WSrO4 in No. 141 / r²SCAN / cell volume per atom: 17 Å^3/atom
Ge3Si in No. 156 / GFN1-xTB (tight binding) / cell volume per atom: 24 Å^3/atom
face-centered cubic Pd / PBE+SOC / cell volume per atom: 15 Å^3/atom [observed: volume 14.75 Å³/atom (diffraction)]
Nb2RbO5 in No. 65, under biaxial strain of -1.5% in the (001) plane / PBEsol / cell volume per atom: 12 Å^3/atom
Ru3CoSi4 in No. 6 / PET-OMat-S (machine-learned potential) / cell volume per atom: 13 Å^3/atom
Sc3AlN4 in R-3m / PBEsol / cell volume per atom: 10 Å^3/atom
β-V2Mn2O7 in No. 12 / SevenNet-0 (machine-learned potential) / cell volume per atom: 13 Å^3/atom [observed: volume 12.85 Å³/atom (diffraction)]
Sn2GeSi in No. 12 / PW91 / cell volume per atom: 29 Å^3/atom
Al2Ga2La in No. 139 / SevenNet-0 (machine-learned potential) / cell volume per atom: 21 Å^3/atom
CrNaO2 in No. 12 / SevenNet-0 (machine-learned potential) / cell volume per atom: 11 Å^3/atom
AlFe2B2 MAB phase / PBEsol / cell volume per atom: 9 Å^3/atom [observed: volume 9.28 Å³/atom (diffraction)]
Co6TbGe6 in No. 191 / PBE / cell volume per atom: 14 Å^3/atom
rhombohedral Pb3P2O8, under biaxial strain of +2% in the (11-20) plane / rev-vdW-DF2 / cell volume per atom: 14 Å^3/atom [observed: unstrained Pb3P2O8 (C2/c): volume 13.93 Å³/atom (diffraction)]
Al3GaN4 in No. 8 / PBEsol / cell volume per atom: 11 Å^3/atom
TaScO4 in No. 36, at a pressure of 5 GPa / SevenNet-l3i5 (machine-learned potential) / cell volume per atom: 13 Å^3/atom
Zn2Cd2O3S in P4/mmm / PBEsol / cell volume per atom: 13 Å^3/atom
NbPbSr2O6 in No. 123 / MACE-MPA-0 (machine-learned potential) / cell volume per atom: 16 Å^3/atom
Zn2SeTe in No. 156 / PBEsol+D3 / cell volume per atom: 25 Å^3/atom
tetragonal BaO2 in No. 139, uniaxial [100] strain of -1% / PET-OMat-S (machine-learned potential) / cell volume per atom: 17 Å^3/atom [observed: unstrained BaO2 (I4/mmm): volume 16.52 Å³/atom (diffraction)]
Si2GeSn in No. 187 / PET-MAD-S 1.6 (machine-learned potential) / cell volume per atom: 24 Å^3/atom
Mg9ScLu2 in No. 164 / RPBE / cell volume per atom: 25 Å^3/atom
TiCuF6 in No. 2 / MACE-MPA-0 (machine-learned potential) / cell volume per atom: 15 Å^3/atom
Al2Sc3Y2N7 in No. 160, under biaxial strain of -0.5% in the (0001) plane / PET-MAD-S 1.6+D3(BJ) (machine-learned potential) / cell volume per atom: 11 Å^3/atom
KNaMg2As2 in P4mm, +3% biaxial strain in the (100) plane / PBEsol / cell volume per atom: 26 Å^3/atom
RuScSr2O6 in No. 148 / MACE-MPA-0 (machine-learned potential) / cell volume per atom: 13 Å^3/atom
simple cubic Sb / PBEsol / cell volume per atom: 29 Å^3/atom [observed: volume 31.55 Å³/atom (diffraction)]
Sr2TiPbO6 in P4/mmm / LDA / cell volume per atom: 13 Å^3/atom
tetragonal TiPbO3, uniaxial [001] strain of +1% / PBEsol / cell volume per atom: 13 Å^3/atom [observed: unstrained TiPbO3 (P4mm): volume 12.68 Å³/atom (298 K, diffraction)]
HfO2 in P42/nmc, +1% uniaxial strain along [001] / PET-OMat-S (machine-learned potential) / cell volume per atom: 11 Å^3/atom [observed: unstrained HfO2 (P21/c): volume 11.53 Å³/atom (diffraction)]
TaAlO4 in No. 13 / PBEsol / cell volume per atom: 10 Å^3/atom [observed: TaAlO4 (C2/m): volume 11.73 Å³/atom (diffraction)]
SnCsI2Br in No. 74, Imma ordered phase / PBEsol / cell volume per atom: 44 Å^3/atom
InSc5N6 in No. 12 / WC / cell volume per atom: 11 Å^3/atom